trigonal BaZnO2 (barium zincate) in P3121, #152 was studied in DFT (LDA), where its volume equals 16.1 A^3/atom. In experiments on it, the volume is 16.84 Å³/atom (diffraction).
Within r2SCAN+SOC, orthorhombic Bi3Y4Sb in Cmmm, #65 is found to have a volume of 31.0 A^3/atom.
monoclinic AlInSe2Te in Cm, #8 (-0.8% (001) biaxial strain) was studied in r2SCAN+D3(BJ), where its volume equals 25.7 A^3/atom.
cubic silicon diarsenide was studied in DFT-r2SCAN, where its volume equals 18.5 A^3/atom. Measurements on it find a volume of 18.21 Å³/atom (diffraction).
Within DFT-PBEsol, monoclinic BeBaGeO4 in Cm, #8 is found to have a volume of 14.3 A^3/atom.
orthorhombic ZnCaBaAs2 in Cmc21, #36 was studied in DFT-r2SCAN, where its volume equals 26.7 A^3/atom.
monoclinic SnPb2MgTe4 in C2/m, #12 (at a pressure of 3 GPa) was studied in DFT-r2SCAN, where its volume equals 30.3 A^3/atom.
rhombohedral Ni4Mo in R-3m, #166 was studied in DFT-PBEsol, where its volume equals 11.5 A^3/atom. In the lab, Ni4Mo (I4/m) shows a volume of 11.66 Å³/atom (diffraction).